Calculated properties

DFT-r2SCAN predicts that Sr2HfSnO6 (Fm-3m) (on the lattice of Sr2HfGeO6) has a static permittivity of 28.8. Experimentally, unstrained MgO (cubic, Fm-3m) has a static permittivity of 9.65 (298 K). DFT-PBE gives rock salt MgO (+1.2% biaxial strain parallel to (001)) a static permittivity of 11.5. DFT-r2SCAN predicts that tetragonal ThGeO4 (I41/a) (-1.5% biaxial strain parallel to (001)) has a static permittivity of 18.9. DFT-PBEsol predicts that tetragonal Al2GaYN4 (P-42m) (lattice fixed to that of InGaAl2N4) has a static permittivity of 10.6. Measurements on unstrained ZrSiO4 (tetragonal, I41/amd) find a static permittivity of 12. DFT-r2SCAN predicts that tetragonal ZrSiO4 (I41/amd) (uniaxial [110] strain of -3%) has a static permittivity of 12.3. When unstrained MgF2 (P42/mnm) is measured, the static permittivity is 5 (bulk value). DFT-PBE predicts that rutile MgF2 (P42/mnm) (+3% biaxial strain in the (001) plane) has a static permittivity of 5.8. Measurements on unstrained ZnS (phase not stated) find a static permittivity of 8.32. DFT-PBE predicts that wurtzite ZnS (P63mc) (+3% uniaxial strain along [1-100], other dimensions held) has a static permittivity of 9.7. DFT-PBE gives MgZn3O4 (P3m1) (+2.4% biaxial strain in the (0001) plane) (remark: doubtful) a static permittivity of 9.8. Measurements on WLi2O4 (R-3) find a static permittivity of 5.5 (polycrystal, microwave measurement at 15.7 GHz). DFT-PBEsol gives cubic WLi2O4 (Fd-3m) a static permittivity of 10.0. DFT-PBE predicts that BiSeCl (Pnma) (at 1.5 GPa) has a static permittivity of 21.8. Measurements on NaBr (Fm-3m) find a static permittivity of 6.28. DFT-PBEsol predicts that rock-salt NaBr (Fm-3m) has a static permittivity of 6.5. DFT-r2SCAN predicts that orthorhombic ordered In0.5Ga0.5P (Pmn21) (-1.5% biaxial strain parallel to (001)) has a static permittivity of 12.0. DFT-PBE predicts that Zn2TeSe (P-4m2) (+1% biaxial strain in the (100) plane, other dimensions held) (remark: doubtful) has a static permittivity of 12.2. DFT-PBEsol gives orthorhombic ordered Sc0.5In0.5N (Pmn21) (uniaxial [001] strain of +0.8%) a static permittivity of 12.4. Experimentally, CuI (phase not stated) has a static permittivity of 6.5 (4 K). PBEsol+U gives wurtzite CuI (P63mc) a static permittivity of 6.9. PBEsol+D3(BJ)-ATM gives zinc blende BeS (uniaxial [001] strain of -3%) a static permittivity of 7.1.